Calculated properties

Compound; Space group; Case; Functional; Remark; Result; lab value
cubic TlAlO2 (thallium aluminum oxide); Fd-3m; -; r2SCAN; -; calculated band gap 2.6 eV; -
CdI2-type palladium ditelluride; -; (0001)-plane biaxial strain: +1.2%; CHGNet 0.3.0 (machine-learned potential); -; lowest optical phonon at the zone centre (negative if imaginary) 75.74 cm⁻¹; -
orthorhombic Sr2OF2; Cmmm; -; SevenNet-l3i5 (machine-learned potential); -; energy of formation -3.2 eV per atom; -
tetragonal SrAl2ZrO6 (strontium aluminum zirconium oxide); P4/mmm; -; PBEsol; -; hole mass (harmonic mean over directions) 0.770 m_e; -
YSiGeNbO8; I-4m2; -; MACE-MPA-0 (machine-learned potential); -; volume 12 Å³ per atom; -
tetragonal InBN2; P-4m2; +1.5% axial strain in the [110] direction; PBE; -; mean transverse strain -0.456 %; -
Ge3Si3N8; C2; on the lattice of Zr3Si3N8; GLLB-SC; -; calculated smallest direct gap 2.584 eV; -
cubic MnCoNiGe (manganese cobalt nickel germanide); F-43m; -; PBE; -; energy of formation -0.2 eV per atom; -
trigonal CdZn3S4 (cadmium zinc sulfide); P3m1; -; GLLB-SC; -; calculated smallest direct gap 2.987 eV; Cd0.25Zn0.75S (alloy, P63mc): band gap = 3.2 eV (film, optical absorption)
monoclinic CuScW2O8 (copper scandium tungsten oxide); P2; -; MACE-MPA-0 (machine-learned potential); -; lowest optical phonon at the zone centre (negative if imaginary) 82.71 cm⁻¹; -
monoclinic In5AlP6 (indium aluminum phosphide); Cm; -; HSE06@PBE; -; calculated band gap 1.7 eV; -
InCuTa2O6; R32; on the lattice of LiCuTa2O6; PBEsol; -; density of states at the Fermi level 0.053 states/eV per atom; -
Au5HI4; I4/mmm; -; r2SCAN+D3(BJ); without LO-TO splitting; top optical phonon 147 cm⁻¹; -
tetragonal InGaAl2N4 (indium gallium aluminum nitride); P-4m2; -; PW91; -; hole mass (harmonic mean over directions) 0.464 m_e; -
hexagonal SrNi2Ag3 intermetallic; P6/mmm; -; MACE-MPA-0 (machine-learned potential); -; energy of formation 0.0 eV per atom; -
full-Heusler Co2FeSi; -; -; PBEsol; -; volume 11 Å³ per atom; -
tetragonal In4NSb3; P-4m2; -; LDA; -; density of states within about 0.2 eV of the Fermi level 0.214 states/eV per atom; -
tetragonal SnZnO2 (tin zinc oxide); P4mm; P = 4.5 GPa; rVV10; -; mean electron mass 0.48 electron masses; -
monoclinic Li2TaNbO6 (lithium tantalum niobium oxide); C2/m; -; PBEsol; -; "density 5.347 g/cm³; mean distance to the nearest neighbour 1.976 Å; lattice constant a 5.040 Å; lattice constant b 9.597 Å; lattice constant c 10.09 Å; β of the conventional cell 102.4 °"; -
trigonal In3Ga3P5As; P3m1; shear strain of +4.5% between the [1-100] and [0001] directions; PET-MAD-S 1.6 (machine-learned potential); -; "energy relative to the unstrained cell 4.565 meV/atom; shear stress 1.379 GPa"; -
monoclinic Hf2TiVO8 (hafnium titanium vanadium oxide); C2/m; -; PBEsol; -; largest spin moment on one atom 0.964 μB; -
monoclinic Ge2ScSbTe5; Cm; -; MACE-MPA-0 (machine-learned potential); -; lowest optical phonon at the zone centre (negative if imaginary) -55.61 cm⁻¹; -
orthorhombic SrTiNi2Zn intermetallic; Amm2; -; optB86b-vdW; -; density of states within about 0.2 eV of the Fermi level 0.863 states/eV per atom; -
PtSeTe; -; sheet; LDA; doubtful; electron affinity 4.9 eV; -
hexagonal silver aluminate; P6_3/mmc; (0001)-plane biaxial strain: +0.5%; PBEsol; -; "lattice constant a 2.896 Å; lattice constant c 12.16 Å; density 6.271 g/cm³; mean distance to the nearest neighbour 1.966 Å; shortest distance from Ag to its first shell of neighbours 2.087 Å; longest distance from Ag to its first shell of neighbours 2.087 Å"; unstrained AgAlO2 (2H, P63/mmc): a = 2.896, c = 12.219 Å (single crystal, X-ray diffraction)
tetragonal SnWO5 (tin tungsten oxide); I4mm; P = 5 GPa; SevenNet-0 (machine-learned potential); -; volume 18 Å³ per atom; -
tetragonal Ca2ZrPbO6 (calcium zirconium lead oxide); P4/mmm; -; PBEsol; -; mean electron mass 0.24 electron masses; -
NaFeSn2O6; C2/c; -; optB88-vdW; "not the ground state; doubtful"; hole mass (harmonic mean over directions) 1.804 m_e; -
trigonal GaAlSb2 (gallium aluminum antimonide); P3m1; +1.5% axial strain in the [11-20] direction; PET-MAD-S 1.6 (machine-learned potential); -; "energy relative to the unstrained cell 1.662 meV/atom; uniaxial stress, positive in tension 1.216 GPa"; -
cubic Y12Ni6Pb intermetallic; Im-3; -; PBE; -; largest spin moment on one atom 0.000 μB; -
CoCu; Pm-3m; -; PBE; -; net moment 0.7 μB per atom; -
hexagonal Pt4GeSn; P-6m2; -; MACE-MPA-0 (machine-learned potential); -; volume 17 Å³ per atom; -